Crystal & Space group & Case & Method & Remark & Result & experiment \\
\hline
Sc₂TlRbS₄ & P6̄m2, No. 187 & - & HSEsol & - & computed electronic band gap 2.04 eV & - \\
VO₂ & Pa3̄, No. 205 & - & MACE-MPA-0 (machine-learned potential) & - & volume 9.6 A^3/atom & VO2 (P21/c): volume 9.79 Å³/atom (diffraction) \\
MoHfTi₂C₄ & C2/m, No. 12 & in the Ti₂VMoC₄ lattice & PBEsol & - & average DOS within approximately ±0.2 eV of the Fermi level 0.301 states/eV per atom; arithmetic mean of the Voigt and Reuss shear moduli 246.8 GPa; isotropic Young's modulus in the Voigt–Reuss–Hill (VRH) scheme 613.1 GPa; Hill-averaged Poisson ratio 0.242; polycrystalline P-wave velocity 8.966 km/s; transverse wave speed cT in a polycrystalline solid 5.231 km/s & - \\
Cu₃ZnO₄ & Pm3̄n, No. 223 & - & BEEF-vdW & - & average DOS within approximately ±0.4 eV of the Fermi level 0.401 states/eV per atom & - \\
Sc₂O₃ & Pbca, No. 61 & +2.4% equibiaxial strain in (100) & r2SCAN & doubtful & directionally averaged hole effective mass (harmonic mean) 1.448 m_0 & - \\
Pt₂BaSi & P6₃/mmc, No. 194 & - & PBEsol & - & ΔHf -0.79 eV/atom & - \\
Ni₄PtFe₃ & C2/m, No. 12 & - & EAM (force field) & - & lowest zone-centre optic mode frequency (negative when imaginary) 88.40 cm^-1 & - \\
Al₂Ti₅CN₂ & R3̄m, No. 166 & - & MACE-MPA-0 (machine-learned potential) & - & ΔHf -1.13 eV/atom & - \\
Al₃CuTi₂ & P6₃/mmc, No. 194 & strained +1.2% in shear between [112̄0] and [0001] & PBEsol & - & average nearest-neighbour interatomic distance 2.575 Å; shortest Ti–neighbor distance in the first coordination shell 2.798 Å; longest Ti–X distance (X = first-shell neighbor) 3.181 Å & - \\
Sn₂Pb₄Se₅Te & P3m1, No. 156 & pressurized to 6 GPa & HSE06 & - & computed minimum direct energy gap 0.155 eV & - \\
MoTi₄Si₃ & Cmmm, No. 65 & pressurized to 6 GPa & r2SCAN & - & volume 14.3 A^3/atom & - \\
Li₂MgSiTe₄ & I4̄2m, No. 121 & - & vdW-DF-cx & - & second-order elastic constant C33 39.03 GPa; second-order elastic constant C44 14.54 GPa; Hill-averaged Poisson ratio 0.332; polycrystalline P-wave velocity 3.392 km/s; transverse wave speed cT in a polycrystalline solid 1.700 km/s; Debye temperature from elastic constants 181.2 K & - \\
Cr₂N & P4₂/mnm, No. 136 & - & mBEEF & - & ΔHf -0.01 eV/atom & Cr2N (P-31m): formation enthalpy -125.52 kJ/mol (298 K) \\
SnS₂ & - & atomically thin sheet, in-plane εxx = εyy = +3% & r2SCAN & - & CBM depth below vacuum 5.30 eV & - \\
CoCuLuP₂ & I4̄m2, No. 119 & in the LaCuCoP₂ lattice & PBEsol+DMFT & - & largest long-lived d-shell local moment in the paramagnetic state 0.183 μB; max. d-shell μ_inst 1.370 μB; mass enhancement factor 1.255 & - \\
CuZn₂La₂ & C2/m, No. 12 & - & PBEsol & - & average DOS within approximately ±0.2 eV of the Fermi level 0.801 states/eV per atom & - \\
CO₂ & P6₃22, No. 182 & - & PBEsol & without LO-TO splitting & highest optical phonon frequency at Γ 1346 cm^-1 & CO2 (alpha-CO2 (cubic), Pa-3): highest zone-centre phonon 2344 cm⁻¹ (film, 65 K, infrared transmission spectroscopy) \\
TiNb2AlC2 & P63/mmc & +2.25% shear strain between [1-100] and [0001] & PET-OMAD-S (machine-learned potential) & - & strain-induced change in total energy 2.794 meV per atom; shear stress σs 3.066 GPa & - \\
NiVGe & Pnma, No. 62 & - & BEEF-vdW & - & average DOS within approximately ±0.4 eV of the Fermi level 0.811 states/eV per atom & - \\
Fe4PtMn4 & I4/mmm & - & PBEsol & - & ΔHf -0.01 eV/atom & - \\
C₆H₉N₃S₂ & P2₁, No. 4 & - & AK13 & - & electron effective mass 3.21 m_0 & - \\
IrCo₃Cu₄Te₈ & R3̄m, No. 166 & - & r2SCAN & - & ΔHf 0.04 eV/atom & - \\
NiSi & Pmmn, No. 59 & - & PBEsol & - & average DOS within approximately ±0.2 eV of the Fermi level 0.277 states/eV per atom; Fermi velocity averaged over the Fermi surface 5.918 10⁵ m/s & - \\
Ni₇Co₅ & Cmmm, No. 65 & - & PBEsol & - & bulk modulus B 237 GPa & - \\